PBEsol gives a B1 LiCl(110) slab (thickness t = 10.7 Å) an IP of 6.71 eV.

PBEsol predicts that NiAl2O4 [Fddd] has a largest local magnetic moment (spin contribution) of 1.487 μ_B.

r2SCAN predicts that the point defect V_Cl⁰ (4-fold site) in orthorhombic Cs2AgInBr3Cl3 [Fmm2] (30-atom supercell, referenced to the pure elements) has a ΔEf of 2.67 eV.

revTPSS gives rhombohedral SnBiSbTe4 [R3m] (remark: doubtful: it includes the strain energy of another functional's geometry) an enthalpy of formation of -0.23 eV per atom.

HSE06 predicts that 3R-AgNiO2 [R-3m] has a largest local magnetic moment (spin contribution) of 1.208 μ_B. In experiments on AgNiO2 (2H hexagonal, charge-ordered sqrt3 x sqrt3 cell, P6322), the ordered moment is 1.522 μB (for Ni, 4 K, neutron powder diffraction).

PBEsol predicts that a tetragonal AuCuBi(100) slab [P4/nmm] (thickness t = 8.4 Å) has a nearest-neighbor distance averaged over all atoms of 2.677 Å, a slab thickness between the outermost nuclei of 6.414 Å and a closest atom–atom distance of 2.597 Å.

PBE gives the point defect F_O (next to 2 Re) in tetragonal WReO6 [P4/mmm] (1 out of 24) (remark: doubtful) a ΔE_sub of -1.09 eV.

PBEsol gives monoclinic MgCdZn2O4 [Cm] an enthalpy of formation of -1.65 eV per atom.

PBE predicts that ellisite (Tl3AsS3) has a reciprocal of the direction-averaged inverse hole effective mass of 0.989 m₀.

PBE gives the point defect H_O in rhombohedral CoNiO2 [R-3m] (1 out of 14) a density of electronic states g(E) within roughly 0.4 eV on either side of the Fermi level of 0.644 states/eV per atom, a spin polarization near EF of -69.06 %, a total magnetic moment per cell of 6.087 μ_B and a largest local magnetic moment (spin contribution) of 2.339 μ_B.

mBJ predicts that Na2BiSbO6 [R3] (remark: doubtful) has a reciprocal of the direction-averaged inverse hole effective mass of 5.990 m₀.

PBE predicts that the (100) surface of BaAl4 [I4/mmm] (9.2 Å film) has a surface energy σ of 0.78 J/m^2.